Simulation summary

formula	space group	system	functional	remark	result	measured
ZrOS	P213	-	PET-MAD-S 1.6 (machine-learned potential)	without LO-TO splitting	ω$_{max}$(Γ) 576 1/cm	-
Ge$_7$Si$_3$	R3m	-	SevenNet-l3i5 (machine-learned potential)	-	isotropic shear modulus μ (Hill approximation) 34.02 GPa; VRH Young's modulus 88.06 GPa; second-order elastic constant C$_{11}$ 120.9 GPa; second-order elastic constant C$_{12}$ 49.70 GPa; second-order elastic constant C$_{13}$ 45.52 GPa; second-order elastic constant C$_{33}$ 118.5 GPa	-
L12 Pt$_3$V	-	-	revPBE	-	N(E) within ~0.2 eV of E$_F$ 1.157 states/eV per atom; mean Fermi speed 2.492 10⁵ m/s; spin polarization around the Fermi energy 72.31 %; largest single-site spin moment (m$_{max}$) 1.438 Bohr magnetons	Pt3V (phase not stated): ordered moment 1 μB (for V, 1.7 K, atomically ordered)
yttrium orthoniobate (YNbO$_4$)	P$\bar{4}$m2	-	PBE	-	mean atomic volume 11.8 Å³/atom	YNbO4 (C2/c): volume 12.36 Å³/atom (diffraction)
Ir$_7$Mn$_5$B$_3$	P2/m	-	PBE	-	total magnetic moment per atom 0.00 μ_B/atom	-
tetragonal SrTiO3	I4/mcm	-	PBEsol	-	mean atomic volume 11.8 Å³/atom	volume 11.84 Å³/atom (diffraction)
Al$_2$Sc$_3$YN$_6$	Pmm2	-	PBE	-	directionally averaged hole effective mass (harmonic mean) 0.387 m₀	-
VHf$_5$CN$_5$	P3m1	8 GPa	PBE	-	length of lattice vector a 3.169 Å; cell parameter along the c axis 15.31 Å; density ρ 12.79 g/cc; mean distance to the closest neighbouring atom 2.216 Å; mean V-site bond distance (CN = 6) 2.146 Å	-
Nb$_2$VTaS$_8$	-	free-standing 2D crystal, biaxial strain ε$_∥$ = -2.4%	WC	-	electron work function 5.43 eV	-
Cr$_2$WSi$_6$	C222	(001) biaxial strain, ε = +2%	PBEsol	-	mean atomic volume 12.6 Å³/atom	-
ZrN$_2$	Fm$\bar{3}$m	6 GPa	PBEsol	-	N(E) within ~0.2 eV of E$_F$ 0.912 states/eV per atom; mean Fermi speed 4.675 10⁵ m/s	-
Ti$_2$N$_2$S	Cmc2$_1$	4 GPa	PET-MAD-S 1.6 (machine-learned potential)	-	mean atomic volume 16.8 Å³/atom	-